Simulation summary

When NbV3O10 (Pm) is calculated with HSE06+D3(BJ), the calculated VBM–CBM gap is 2.9 eV.

When NaAgGe2H6 (Pm) is calculated with r2SCAN+D3(BJ), the average electron effective mass is 0.47 m_0.

We ran DFT (r2SCAN) on GeSi7 (P3m1) and found that its minimum optical phonon frequency ω_min at the Γ point (imaginary modes negative) is 78.85 cm-1, its average κL at 300 K is 71.94 W m-1 K-1, its phonon thermal conductivity κph in the plane normal to c at 300 K is 86.23 W m-1 K-1, its lattice contribution to the c-axis thermal conductivity at 300 K is 43.35 W m-1 K-1 and its average κL at 300 K (isotopically pure) is 80.22 W m-1 K-1.

When ZrAgAl (P-6m2) is calculated with AM05 (remark: without LO-TO splitting), the maximum zone-center phonon frequency (no LO-TO splitting) is 315 cm-1.

When NaKS (P4/nmm) is calculated with PET-OMAD-S (machine-learned potential), the minimum optical phonon frequency ω_min at the Γ point (imaginary modes negative) is -80.45 cm-1.

When YSc2AlN4 (R-3m) (at p = 6 GPa) is calculated with hybrid DFT (HSE06), the calculated VBM–CBM gap is 1.1 eV.

When wurtzite BP (+1% equibiaxial strain in (10-10)) is calculated with PBEsol+D3(BJ), the calculated lowest direct band-gap energy E_dir is 2.624 eV. As measured, BP (F-43m) has a smallest direct gap of 4.25 eV (film, photo- and electroreflectance).

When GaAl3BAs5 (R3m) is calculated with DFT-PBEsol, the average volume per atom is 21 Å^3/atom.

When MgRuGa (Pmmm) is calculated with DFT (r2SCAN), the minimum optical phonon frequency ω_min at the Γ point (imaginary modes negative) is 147.8 cm-1.

We ran rVV10 on orthorhombic Sb2Se3 (remark: without LO-TO splitting) and found that its maximum zone-center phonon frequency (no LO-TO splitting) is 206 cm-1. Experimentally, it has a highest zone-centre phonon of 213 cm⁻¹ (at 300 K, by Raman spectroscopy, on a single crystal).

We ran DFT-PBEsol on Rb2NbSeBr3F2 (Fmm2) (remark: without LO-TO splitting) and found that its maximum zone-center phonon frequency (no LO-TO splitting) is 610 cm-1.

When SrMgAgSn2 (I-4m2) (under uniaxial strain of +3% in the [001] direction, other dimensions fixed) is calculated with HSE03, the minimum optical phonon frequency ω_min at the Γ point (imaginary modes negative) is 45.25 cm-1.

When Mg2AsN3 (Cmc21) is calculated with PET-OMAD-S (machine-learned potential) (remark: without LO-TO splitting), the maximum zone-center phonon frequency (no LO-TO splitting) is 812 cm-1.

We ran DFT (r2SCAN) on HfRh2Ga (I4/mmm) and found that its resistivity ρ at 300 K is 15 μΩ·cm.

When zinc-blende Si0.5Ge0.5 (+2.4% equibiaxial strain in (110), other strain components zero) is calculated with MS2, the E_strain is 16.51 meV atom⁻¹ and the average in-plane normal stress (+ tensile, − compressive) is 4.849 GPa.

We ran DFT-PBEsol on ordered YPd2Sn0.5Si1.5 (Amm2) (remark: without LO-TO splitting) and found that its maximum zone-center phonon frequency (no LO-TO splitting) is 426 cm-1.